r2SCAN meta-GGA gives neutral Cu on the Al site (CuAl) in Al2 Cu3 Y1 (Cmcm) (24-atom cell, from the pure elements) a formation energy of 0.7 eV.
HSE06 hybrid DFT predicts that a neutral Zr-site vacancy (VZr) in a sheet of Br2 S2 Zr1 (30-atom cell) has a height between the outermost atoms of 4.361 Å, a mean outward shift of the defect site's first shell of neighbours of -0.025 Å and a largest shift of a host atom of 0.659 Å.
In experiments on Ca3 Mn1 O6 Zn1 (R-3c), the ordered moment is 2.36 μB (for Mn, at 5 K, by neutron diffraction, on a powder). DFT (PBEsol) predicts that Ca3 Mn1 O6 Zn1 (R-3c) (remark: not the ground state) has a largest spin moment on one atom of 2.473 μB.
TASK gives TeS2 (C2) a calculated smallest direct gap of 2.497 eV.
DFT-LDA predicts that Cu substituting for Ag in Pd5Au4Ag2 (P-1) (1 in 6) (remark: doubtful: it includes the strain energy of another functional's geometry) has a substitution energy of 0.1 eV.
rev-vdW-DF2 gives W substituting for Mo in TaMoSi2C4 (P3m1) (1 in 4) (remark: doubtful: it includes the strain energy of another functional's geometry) a substitution energy of 0.0 eV.
PET-OMat-S (machine-learned potential) gives Ag1 S1 Se2 Sr1 Y1 (Cmcm) a shear modulus (Hill average) of 25.48 GPa, a Young's modulus (Hill average) of 65.09 GPa, a Poisson's ratio (Hill average) of 0.277, a longitudinal speed of sound in a polycrystal of 3.953 km/s, a transverse speed of sound in a polycrystal of 2.195 km/s and an elastic Debye temperature of 249.5 K.
r2SCAN+D3(BJ) predicts that the (100) surface of W2IrRh (I4/mmm) (3.9 Å film) has a density of states within about 0.2 eV of the Fermi level of 0.839 states/eV per atom.
r2SCAN+D3(BJ) gives the (010) surface of Ti3TaW4 (Cmm2) (9.0 Å film) a density of states within about 0.2 eV of the Fermi level of 1.268 states/eV per atom.
SCAN predicts that ordered GaP0.5Sb0.5 (Pmn2_1) (remark: doubtful: the gap is so narrow that the bands may be crossed or inverted) has a calculated band gap of 0.1 eV.
HISS+SOC predicts that the Au1 C2 Li1(11-20) surface (P-6m2) (16.9 Å film) has an ionization potential of 6.9 eV.
r2SCAN meta-GGA gives the Al2 S1 Si1(110) surface (I-42d) (7.8 Å film) an ionization potential of 5.2 eV.
DFT (PBEsol) gives the As1 La1 Pt1(11-20) surface (P-6m2) (10.8 Å film) a surface energy of 1.3 J/m².
DFT (PBEsol) gives Ca3 Ga3 Ni2 (C2/m) (remark: without LO-TO splitting) a highest zone-center phonon frequency of 291 cm⁻¹.
HSE06 hybrid DFT gives Ru substituting for Ga in zinc-blende GaN (F-43m) (1 in 16) a net spin moment of the cell of 1 μB and a largest spin moment on one atom of 0.639 μB.
OFR2 predicts that a neutral Pd-site vacancy (VPd) (site 1 of 3) in Cu2 Pd5 Sb1 (Fmmm) (32-atom cell, from the pure elements) (remark: doubtful: it includes the strain energy of another functional's geometry) has a formation energy of 0.9 eV.
r2SCAN meta-GGA gives Al3 Cu3 Ir2 (P3m1) a lattice constant a of 4.164 Å and a lattice constant c of 7.625 Å.
r2SCAN meta-GGA gives the Mn1 Sb2(111) surface (Pa-3) (7.5 Å film) a work function of 4.7 eV.
r2SCAN+D3(BJ)-ATM gives Ba2WO5 (Pnma) a formation energy of -3.0 eV per atom.
r2SCAN meta-GGA predicts that Ba2 Ho1 O6 Ta1 (I4/m) has a largest spin moment on one atom of 3.913 μB.
r2SCAN meta-GGA predicts that the (100) surface of NaOsO3 (Pnma) (5.4 Å film) has a work function of 4.8 eV.
EV93 gives the Ag1 Al1 Ca1 Y1(110) surface (F-43m) (7.7 Å film) a work function of 3.1 eV.
r2SCAN meta-GGA predicts that Ge3 Pb1 Si1 Sn1 (Cm) has a formation energy of 0.2 eV per atom.
r2SCAN meta-GGA gives Cd3Se2Te (Fdd2) a formation energy of -0.7 eV per atom.